With PBE0, we obtain for Cs2RbTl3I6 (C2/m) (ε_biax = -3.6% in the (001) plane) a calculated E_gap of 4.6 eV.
With PBEsol+DMFT, we obtain for Pd2NiSi4 (C2/m) (under uniaxial strain of +1.6% in the [100] direction) a calculated E_gap of 0.0 eV.
With HISS, we obtain for C12H24N2S2 (P-1) (pressure: 4.5 GPa) a calculated E_gap of 3.1 eV.
Calculations on InGa2Al2P5 (I-4m2) with M06-HF yield a calculated E_gap of 5.9 eV.
With HSE06, we obtain for YRh2Si2 (I4/mmm) a calculated E_gap of 0.0 eV.
Calculations on Sb2PBi (I-42d) with HSE06 yield a calculated E_gap of 0.0 eV.
With HSE06, we obtain for Mn4FeRu3Ni4In4 (P-43m) a calculated E_gap of 0.0 eV.
Calculations on V2Ru3Ir3 (R-3m) (shear strain of +3.6% between the [0001] and [11-20] directions) with HSE06 yield a calculated E_gap of 0.0 eV.
Experimentally, unstrained GeO2 (rutile, P42/mnm) has a band gap of 4.68 eV (10 K, optical absorption). With HSE06, we obtain for alpha-cristobalite germanium(IV) oxide (P41212) (uniaxially strained by -2.4% along [110], zero transverse strain) a calculated E_gap of 5.3 eV.
In the lab, unstrained MgSiO3 (enstatite, Pbca) shows a band gap of 8.8 eV (300 K, normal-incidence specular reflectance). With optB86b-vdW, we obtain for MgSiO3 (P21/c) (+3% biaxial strain in the (100) plane) a calculated E_gap of 4.8 eV.
With GW (G₀W₀@PBE), we obtain for CaPb2Hf3O9 (Cmmm) a calculated E_gap of 3.4 eV.
Calculations on Pb2CaNBi (P4/mmm) with HSE06 yield a calculated E_gap of 0.0 eV.
With M06-SX, we obtain for CaAu4In2 (I4/mmm) a calculated E_gap of 0.0 eV.
With r²SCAN, we obtain for In4AlN4As (R3m) (under uniaxial strain of -1.2% in the [0001] direction) a calculated E_gap of 0.0 eV.
With GGA-PBEsol, we obtain for VCo6Ge (P4/mmm) (ε_biax = -0.5% in the (001) plane) a calculated E_gap of 0.0 eV.
Calculations on Pt2CoAl4 (P4/mmm) with HISS yield a calculated E_gap of 0.0 eV.
With r²SCAN, we obtain for NaBa4Ta3O12 (Im-3m) a calculated E_gap of 3.6 eV.
With DD-r2SCANH, we obtain for Y2C3N6 (C2/m) a calculated E_gap of 4.3 eV.
Calculations on Rb3TcO4 (I-42m) with WC yield a calculated E_gap of 0.7 eV.
With HSE06, we obtain for TaMoSi3C5 (P3m1) a calculated E_gap of 0.0 eV.
Calculations on MnPt7 (I4/mmm) (under uniaxial strain of +0.75% in the [001] direction) with r²SCAN yield a calculated E_gap of 0.0 eV.
As measured, unstrained WO3 (P21/c) has a band gap of 2.7 eV. Calculations on tungstia (R-3c) (cell parameters taken from IrO3) with GW (G₀W₀@HSE06) yield a calculated E_gap of 2.8 eV.
Calculations on La2CoSiGe (Cm) with N12 yield a calculated E_gap of 0.0 eV.
Calculations on TiSeS4 (P2/m) (cell parameters taken from ZrSeS4) with HSE06+D3 yield a calculated E_gap of 1.0 eV.